With DFT (r2SCAN), we obtain for YCoAl (Cmcm) a largest local moment of 1.61 μ_B, a magnetization of 0.00 T, an unsigned degree of spin polarisation at E$_F$ of 0.0 % and a magnetic energy difference ΔE = E$_{other}$ − E$_{FM}$ (lowest-energy other order) of -26 meV per magnetic atom.

Calculations on LiLa(CO$_3$)$_2$ (C2/c) with r²SCAN+rVV10 yield a mean atomic volume of 11.2 Å^3/atom.

In experiments on Sb2TeSe2 (R3m), the volume is 28.79 Å³/atom (diffraction). With r²SCAN+rVV10, we obtain for Sb2TeSe2 (Pm) a mean atomic volume of 30.2 Å^3/atom.

Calculations on antifluorite Mg$_2$Pb with hybrid DFT (HSE06) yield a theoretical E$_g$ (direct) of 0.70 eV.